{"formula": "Be2MnI6", "sg": "Ibam", "xc": "r²SCAN+U+rVV10", "maximum atomic magnetic moment μ_max [μB]": 4.44, "Js [T]": 0.00, "min(E_non-FM) − EFM [meV per magnetic atom]": -109}
{"formula": "K2Cr5O10", "sg": "C2/m", "xc": "r²SCAN+U", "maximum atomic magnetic moment μ_max [μB]": 2.27, "Js [T]": 0.73, "magnitude of the spin polarization at the Fermi level [%]": 100, "min(E_non-FM) − EFM [meV per magnetic atom]": 11.4}
{"formula": "SrMn(PO4)2", "sg": "C2/m", "xc": "r²SCAN+U", "maximum atomic magnetic moment μ_max [μB]": 2.54, "Js [T]": 0.00, "min(E_non-FM) − EFM [meV per magnetic atom]": -5}
{"formula": "CeCuSi", "sg": "P63/mmc", "experiment": "ordered moment = 1.25 μB (polycrystal, for Ce, 2.5 K, neutron powder diffraction), saturation moment per atom = 0.4 μB (powder, 4.2 K, magnetization to 35 T extrapolated to zero field)", "xc": "DFT-PBE", "maximum atomic magnetic moment μ_max [μB]": 0.68, "Js [T]": 0.19, "magnitude of the spin polarization at the Fermi level [%]": 79, "min(E_non-FM) − EFM [meV per magnetic atom]": 20}
{"formula": "CdFeO2", "sg": "C2/m", "xc": "r²SCAN+U", "maximum atomic magnetic moment μ_max [μB]": 3.42, "Js [T]": 0.00, "magnitude of the spin polarization at the Fermi level [%]": 0.0, "min(E_non-FM) − EFM [meV per magnetic atom]": -5}
{"formula": "FeMoO4", "sg": "I41md", "xc": "PBE+U", "maximum atomic magnetic moment μ_max [μB]": 3.88, "Js [T]": 0.00, "min(E_non-FM) − EFM [meV per magnetic atom]": -113}
{"formula": "Ba2Ag2NiO2Se2", "sg": "I4/mmm", "xc": "DFT-r2SCAN", "maximum atomic magnetic moment μ_max [μB]": 1.54, "Js [T]": 0.00, "min(E_non-FM) − EFM [meV per magnetic atom]": -102}
{"formula": "LiAgFe2Te4", "sg": "P222", "xc": "r²SCAN+rVV10", "maximum atomic magnetic moment μ_max [μB]": 3.33, "Js [T]": 0.00, "min(E_non-FM) − EFM [meV per magnetic atom]": -258.3}
{"formula": "Zn3Al2CrO8", "sg": "C2/m", "xc": "r²SCAN+U", "maximum atomic magnetic moment μ_max [μB]": 1.86, "Js [T]": 0.00, "min(E_non-FM) − EFM [meV per magnetic atom]": -7}
{"formula": "Li2BaEuF6", "sg": "Fm-3m", "xc": "DFT-r2SCAN", "maximum atomic magnetic moment μ_max [μB]": 6.88, "Js [T]": 0.68, "min(E_non-FM) − EFM [meV per magnetic atom]": 1}
{"formula": "orthorhombic MnCoSi", "sg": "Pnma", "experiment": "ordered moment = 3 μB (TiNiSi type, for Mn, approximate)", "xc": "DFT-PBE", "maximum atomic magnetic moment μ_max [μB]": 2.86, "Js [T]": 1.13, "magnitude of the spin polarization at the Fermi level [%]": 39, "min(E_non-FM) − EFM [meV per magnetic atom]": 45}
{"formula": "NpOsPd", "sg": "P3m1", "xc": "DFT-PBE", "maximum atomic magnetic moment μ_max [μB]": 3.72, "Js [T]": 0.80, "magnitude of the spin polarization at the Fermi level [%]": 74, "min(E_non-FM) − EFM [meV per magnetic atom]": 49}
{"formula": "CrIrSbO6", "sg": "P-421m", "xc": "DFT-r2SCAN", "maximum atomic magnetic moment μ_max [μB]": 2.31, "Js [T]": 0.00, "min(E_non-FM) − EFM [meV per magnetic atom]": -4}
{"formula": "Ti4VMn6Co", "sg": "R-3m", "xc": "DFT-r2SCAN", "maximum atomic magnetic moment μ_max [μB]": 2.86, "Js [T]": 0.72, "magnitude of the spin polarization at the Fermi level [%]": 17}
{"formula": "LiCoMnO4", "sg": "Imma", "xc": "DFT-r2SCAN", "maximum atomic magnetic moment μ_max [μB]": 2.54, "Js [T]": 0.00, "min(E_non-FM) − EFM [meV per magnetic atom]": -2}
{"formula": "Fe5Si3C", "sg": "P63/mcm", "xc": "DFT-PBEsol", "maximum atomic magnetic moment μ_max [μB]": 1.18, "Js [T]": 0.71, "magnitude of the spin polarization at the Fermi level [%]": 16, "min(E_non-FM) − EFM [meV per magnetic atom]": 11}
{"formula": "Co2GeS4", "sg": "P-42m", "xc": "DFT-r2SCAN", "maximum atomic magnetic moment μ_max [μB]": 2.18, "Js [T]": 0.00, "min(E_non-FM) − EFM [meV per magnetic atom]": -142.3}
{"formula": "double perovskite Sr2MnTeO6", "sg": "P21/c", "xc": "r²SCAN+U", "maximum atomic magnetic moment μ_max [μB]": 4.19, "Js [T]": 0.00, "min(E_non-FM) − EFM [meV per magnetic atom]": -28.4}
{"formula": "VMnSb", "sg": "P4/nmm", "xc": "DFT-r2SCAN", "maximum atomic magnetic moment μ_max [μB]": 3.92, "Js [T]": 0.00, "magnitude of the spin polarization at the Fermi level [%]": 0.0, "min(E_non-FM) − EFM [meV per magnetic atom]": -128}
{"formula": "PuIr2", "sg": "Fd-3m", "xc": "DFT-r2SCAN", "maximum atomic magnetic moment μ_max [μB]": 4.67, "Js [T]": 0.00, "magnitude of the spin polarization at the Fermi level [%]": 0.0, "min(E_non-FM) − EFM [meV per magnetic atom]": -22}
{"formula": "HfFe3B2", "sg": "P6/mmm", "xc": "DFT-r2SCAN", "maximum atomic magnetic moment μ_max [μB]": 1.72, "Js [T]": 0.00, "magnitude of the spin polarization at the Fermi level [%]": 0.0, "min(E_non-FM) − EFM [meV per magnetic atom]": -1}
{"formula": "CePt2B2", "sg": "Fddd", "xc": "DFT-r2SCAN", "remark": "the magnetic order is undecided", "maximum atomic magnetic moment μ_max [μB]": 0.95, "Js [T]": 0.00, "magnitude of the spin polarization at the Fermi level [%]": 0.0, "min(E_non-FM) − EFM [meV per magnetic atom]": -2}
{"formula": "AgPbF8", "sg": "P21/c", "xc": "DFT-PBE", "maximum atomic magnetic moment μ_max [μB]": 0.08, "Js [T]": 0.01, "magnitude of the spin polarization at the Fermi level [%]": 78, "min(E_non-FM) − EFM [meV per magnetic atom]": 3}
{"formula": "NiMnI2", "sg": "R3m", "xc": "r²SCAN+rVV10", "maximum atomic magnetic moment μ_max [μB]": 4.12, "Js [T]": 0.00, "min(E_non-FM) − EFM [meV per magnetic atom]": -1}
{"formula": "K4Mn7As6", "sg": "C2", "xc": "DFT-r2SCAN", "maximum atomic magnetic moment μ_max [μB]": 4.14, "Js [T]": 0.15, "min(E_non-FM) − EFM [meV per magnetic atom]": -372}
{"formula": "TcCl4", "sg": "Pbca", "xc": "r²SCAN+rVV10", "maximum atomic magnetic moment μ_max [μB]": 1.85, "Js [T]": 0.00, "min(E_non-FM) − EFM [meV per magnetic atom]": -8}
{"formula": "EuCo2Al9", "sg": "P6/mmm", "xc": "DFT-PBE", "maximum atomic magnetic moment μ_max [μB]": 6.86, "Js [T]": 0.39, "magnitude of the spin polarization at the Fermi level [%]": 30, "min(E_non-FM) − EFM [meV per magnetic atom]": 0.0}
{"formula": "schafarzikite-type MnSb2O4", "experiment": "ordered moment = 4.32 μB (for Mn, at 5 K, by neutron diffraction, on a powder)", "xc": "DFT-r2SCAN", "maximum atomic magnetic moment μ_max [μB]": 4.14, "Js [T]": 0.00, "min(E_non-FM) − EFM [meV per magnetic atom]": -39}
{"formula": "KCo3Te3", "sg": "C2/m", "xc": "r²SCAN+rVV10", "maximum atomic magnetic moment μ_max [μB]": 1.95, "Js [T]": 0.00, "min(E_non-FM) − EFM [meV per magnetic atom]": -11}
{"formula": "Rb2KFeF6", "sg": "I4/m", "xc": "r²SCAN+U", "remark": "the magnetic order is undecided", "maximum atomic magnetic moment μ_max [μB]": 4.09, "Js [T]": 0.34, "min(E_non-FM) − EFM [meV per magnetic atom]": 0.0}
{"formula": "MnFeRhCl6", "sg": "P21212", "xc": "r²SCAN+rVV10", "maximum atomic magnetic moment μ_max [μB]": 4.33, "Js [T]": 0.00, "min(E_non-FM) − EFM [meV per magnetic atom]": -9}
{"formula": "NaV2Se4", "sg": "P21/m", "xc": "DFT-r2SCAN", "remark": "the magnetic order is undecided", "maximum atomic magnetic moment μ_max [μB]": 1.60, "Js [T]": 0.22, "magnitude of the spin polarization at the Fermi level [%]": 60, "min(E_non-FM) − EFM [meV per magnetic atom]": 1}